- TaNbCo6 [P4/mmm], +0.8% (001) biaxial strain: MACE-MPA-0 (machine-learned potential) E(ε) − E(0) 1.559 meV/atom, mean in-plane stress (negative in compression) 2.519 GPa
- WTiO4 [Cmmm]: r²SCAN (remark: doubtful: it includes the strain energy of another functional's geometry) heat of formation -2.62 eV per atom
- Na2H4NiSe2O10 [P-1]: PBE mean atomic volume 11.2 Å^3/atom
- w-boron nitride [P6_3mc]: PBE heat of formation -1.43 eV per atom; vs lab value: formation enthalpy -263.2 kJ/mol, or -1.364 eV/atom (powder, 298.15 K, fluorine bomb calorimetry)
- Ni3As [P63/mmc]: PBEsol mean density of states in a window of roughly ±0.2 eV centred on E_F 0.899 states/eV per atom
- TiNbSi2 [Pmmm]: PW91 mean atomic volume 15.4 Å^3/atom
- NiAs-type manganese selenide, +2% (0001) biaxial strain, out-of-plane dimension fixed: LDA net magnetization 0.00 μB per atom
- FeCl3, sheet: LDA+U net magnetization 0.00 μB per atom
- Ta6GaPb [Pm-3]: PET-OMat-S (machine-learned potential) K_0 173 GPa
- Ca2MgPbGe2 [P-4m2]: PBE (remark: without LO-TO splitting) highest Γ-point phonon frequency 226 cm-1
- CoIr [P4/nmm], P4/nmm order with 17% unlike pairs: PET-OMat-S (machine-learned potential) heat of formation 0.05 eV per atom
- Cu2ZnHfSe4 [I-4], +2% uniaxial strain along [001]: PBEsol hole effective mass (harmonic mean over directions) 0.672 mₑ, E(ε) − E(0) 0.995 meV/atom, uniaxial stress (tension positive) 0.738 GPa
- TiPtSi2 [Pmn2_1]: PBEsol mean density of states in a window of roughly ±0.2 eV centred on E_F 0.434 states/eV per atom
- AlB3N4 [Pmm2]: PBE+D3 (remark: doubtful: it includes the strain energy of another functional's geometry) heat of formation -0.81 eV per atom
- SrAu2O4 [I4_1/a]: PW91 electron effective mass 2.33 mₑ
- ZrTiO4 [I-4m2]: PBEsol mean atomic volume 12.8 Å^3/atom